First-principles data

Formula	Symmetry	Case	Method	Remark	Result	measured
BaSrZr2O6	Pmm2	-	r2SCAN meta-GGA	-	heat of formation -3.57 eV atom⁻¹	-
Hf2ZrTiO8	P-42m	-4.5% biaxial strain in the (001) plane, other dimensions held	DFT (PBE)	-	mean in-plane normal stress in the tension-positive convention -30.13 GPa	-
CuAu-ordered Ga2PAs	P-4m2	-	GFN1-xTB (tight binding)	without LO-TO splitting	highest Γ-point phonon frequency 294 1/cm	-
orthorhombic perovskite BaTiO3	-	-	GW (G0W0@PBE)	-	computed minimum direct energy gap 4.588 eV	BaTiO3 (tetragonal, P4mm): smallest direct gap = 3.13 eV (single crystal, 298 K, from k^2 extrapolation, optical absorption edge)
Ge2VSbTe5	No. 156	-0.75% isotropic strain within the (0001) plane	DFT-LDA	-	computed E_gap 0.00 eV	-
NaLaTi2O6	No. 123	-	MACE-MPA-0 (machine-learned potential)	-	VRH shear modulus G 95.51 GPa; E_VRH 245.2 GPa; single-crystal elastic constant C11 330.6 GPa; single-crystal elastic constant C12 100.6 GPa; single-crystal elastic constant C13 130.3 GPa; single-crystal elastic constant C33 319.4 GPa	-
gamma-TiAl	No. 123	-	r2SCAN+rVV10	-	single-crystal elastic constant C13 89.02 GPa; single-crystal elastic constant C33 186.9 GPa; single-crystal elastic constant C44 126.9 GPa	-
La2NiSiS6	No. 123	-	PET-OMat-S (machine-learned potential)	-	volume per atom 19.3 Å^3/atom	-
Cd4SSe2Te	P3m1	-	DFT-LDA	-	heat of formation -0.48 eV atom⁻¹	-
Ta2IrCo5	No. 38	-	r2SCAN meta-GGA	-	N(E) within ~0.2 eV of E_F 0.770 states/eV per atom	-
Al4NP3	No. 160	-	BLYP	-	directional harmonic mean hole mass ⟨1/m_h*⟩⁻¹ 0.380 m0	-
rock-salt CsBr	-	-3% isotropic strain within the (001) plane	GW (G0W0@LDA)	-	computed E_gap 6.61 eV	unstrained CsBr (Pm-3m): band gap = 7.3 eV